Calculated properties

crystal & functional & mean atomic volume [Å^3/atom] & lab value \\
\hline
rock-salt burnt lime & PET-MAD-S 1.6+D3(BJ) (machine-learned potential) & 13.6 & volume = 13.95 Å³/atom (298 K, diffraction) \\